At the SevenNet-0 (machine-learned potential) level, intermetallic Ba4Rh2AuZn [No. 187] (remark: without LO-TO splitting) shows a top zone-centre optical mode of 149 cm^-1.
At the RS-DDH level, FeC6Ge2N6 [P-3] (remark: doubtful: the cell's symmetry or starting geometry may have kept it from a lower structure) shows a calculated band-gap energy of 5.89 eV.
According to MS-PBEl, Y3As2Bi [No. 164] (P3m1-ordered, unlike-pair fraction 17%) (remark: doubtful: a label or description may not fit the structure that was computed) has a mean density of states in a window of roughly ±0.4 eV centred on EF of 0.157 states/eV per atom.
According to DFT-PBEsol, intermetallic CoNi4 [No. 166] (+1.2% uniaxial deformation along [0001]) has an average Poisson strain of -0.249 %.
According to r2SCAN+D3(BJ), InSiTe3 [No. 162] (sheared by +3% between the [11-20] and [1-100] axes) has a mean distance to the closest neighbouring atom of 2.562 angstrom, a smallest first-neighbour distance of silicon of 2.308 angstrom and a longest center-to-vertex distance in the Si coordination polyhedron of 2.516 angstrom.
According to rMS-RPBEl, intermetallic PtCu3Al4 [No. 123] (remark: doubtful: it includes the strain energy of another functional's geometry) has a ΔHf of -0.43 eV per atom.
At the r2SCAN+D3(BJ) level, C6H4ClNO [No. 4] shows a hole conductivity effective mass (directional harmonic mean) of 3.186 mₑ.
In the lab, unstrained GaS (P63/mmc) shows a volume of 21.57 Å³/atom (diffraction). According to r2SCAN+D3(BJ), gallium sulfide (GaS) [No. 166] (+2.4% uniaxial deformation along [11-20]) has a V/N of 21.8 Å³ per atom.
According to DFT-r2SCAN, cobalt nickel silicide (CoNiSi2) [No. 4] ((010)-plane biaxial strain: +1.2%) has a lattice constant a of 4.464 angstrom, a cell parameter along the b axis of 4.371 angstrom, a unit-cell parameter c of 4.473 angstrom, a density ρ of 6.615 g/cm³, a mean distance to the closest neighbouring atom of 2.317 angstrom and a smallest first-neighbour distance of nickel of 2.336 angstrom.
According to DFT-r2SCAN, cadmium lanthanum sulfide (CdLa5S8) [No. 82] has a density ρ of 5.261 g/cm³, a mean distance to the closest neighbouring atom of 2.892 angstrom, a lattice constant a of 8.751 angstrom, a unit-cell parameter c of 8.767 angstrom and an average nearest-neighbor distance at the 8-coordinate Cd site of 3.082 angstrom.
At the DFT (LDA) level, intermetallic Cr2FeNi3 [No. 123] shows a V/N of 10.3 Å³ per atom.
At the DFT-r2SCAN level, calcium bismuth hafnium oxide (CaBi2HfO6) [No. 187] shows a calculated minimum direct band gap of 0.978 eV.
At the DFT-HSE06 level, intermetallic MnCo3Pt2Ni2 [No. 115] shows a magnetic moment of 1.52 Bohr magnetons per atom.
At the SevenNet-l3i5 (machine-learned potential) level, Cd4Zn2S3Se3 [No. 12] shows a lowest Γ-point phonon frequency excluding acoustic modes (imaginary reported as negative) of -62.64 cm^-1.
At the MACE-MPA-0 (machine-learned potential) level, Ba2Ni3P3 [Immm] (remark: without LO-TO splitting) shows a top zone-centre optical mode of 520 cm^-1.
At the DFT-PBEsol level, intermetallic MnNiSn [No. 216] shows a bulk modulus B of 111 GPa.
At the DFT-r2SCAN level, Sn4N2TeSe [No. 187] shows a density ρ of 7.090 g/cm³, a mean distance to the closest neighbouring atom of 2.635 angstrom, a lattice constant a of 3.762 angstrom, a unit-cell parameter c of 13.56 angstrom and an average nearest-neighbor distance at the 6-coordinate N site of 2.535 angstrom.
According to rev-vdW-DF2, InGaS3 [R3m] has a ΔHf of -0.62 eV per atom.
According to GAM, B4NP2As [No. 6] has a V/N of 10.6 Å³ per atom.
At the optB86b-vdW level, Sn4GaS8 [F-43m] (remark: doubtful: it includes the strain energy of another functional's geometry) shows a ΔHf of -0.52 eV per atom.
According to MACE-MPA-0 (machine-learned potential), Co2Pt2PdNi [P4mm] (remark: without LO-TO splitting) has a top zone-centre optical mode of 220 cm^-1.
At the DFT-PBEsol level, cadmium scandium tin oxide (CdSc2SnO6) [No. 146] (+0.5% uniaxial deformation along [0001]) shows a V/N of 12.3 Å³ per atom.
At the PBEsol+D3(BJ) level, Cd3PbS2Te2 [Pm] (remark: doubtful: it includes the strain energy of another functional's geometry) shows a ΔHf of -0.29 eV per atom.
According to DFT-PBEsol, FePd2Zn [I4/mmm] (spins up-down-up-down) has a mean density of states in a window of roughly ±0.4 eV centred on EF of 1.156 states/eV per atom, a maximum site-projected spin moment of 2.993 μB and a relative energy ΔE (FM start = 0) of 189.7 meV per Fe atom.
According to DFT-HSE06, HfTiVTa2C5 [Pm] (+2.4% biaxial strain in the (001) plane) has a V/N of 11.0 Å³ per atom.
As measured, SiO2 (C2/c) has a refractive index of 1.595 (coesite, at 589 nm, mean index, natural mineral). At the DFT-PBEsol level, coesite (SiO2) shows a strong optical absorption onset E_onset at 10 μm⁻¹ of 7.443 eV, a R(589 nm) of 6.157 %, an index of refraction at 589 nm of 1.660, a 589 nm extinction coefficient of 0.000, an index of refraction at 193 nm of 1.898 and a 193 nm extinction coefficient of 0.003.
At the DFT-r2SCAN level, Sn2Si4GeC [No. 6] (at 3 GPa) shows a mean density of states in a window of roughly ±0.2 eV centred on EF of 0.083 states/eV per atom.
According to DFT-r2SCAN, AlTi4W5 [P4/mmm] has a density ρ of 12.00 g/cm³, a mean distance to the closest neighbouring atom of 2.725 angstrom, a lattice constant a of 3.257 angstrom, a unit-cell parameter c of 14.85 angstrom and an average nearest-neighbor distance at the 8-coordinate Al site of 2.672 angstrom.
According to vdW-DF2, Hg4P2BrCl [No. 82] (remark: doubtful: it includes the strain energy of another functional's geometry) has a ΔHf of -0.03 eV per atom.
According to SevenNet-0 (machine-learned potential), ZrTiN2 [C2/m] has a V/N of 11.0 Å³ per atom.
According to DFT-PBEsol, cobalt iridium rhodium silicide (Co4IrRhSi2) [No. 115] has a density ρ of 10.54 g/cm³, a mean distance to the closest neighbouring atom of 2.465 angstrom, a lattice constant a of 4.152 angstrom, a unit-cell parameter c of 5.363 angstrom and an average nearest-neighbor distance at the 8-coordinate Co site of 2.471 angstrom.
At the DFT-r2SCAN level, cesium calcium zinc sulfide (Cs2CaZn2S4) [No. 12] (-1% uniaxial deformation along [010]) shows an energy relative to the unstrained structure of 0.520 meV/atom and a σ_uniaxial (tensile > 0) of -0.629 GPa.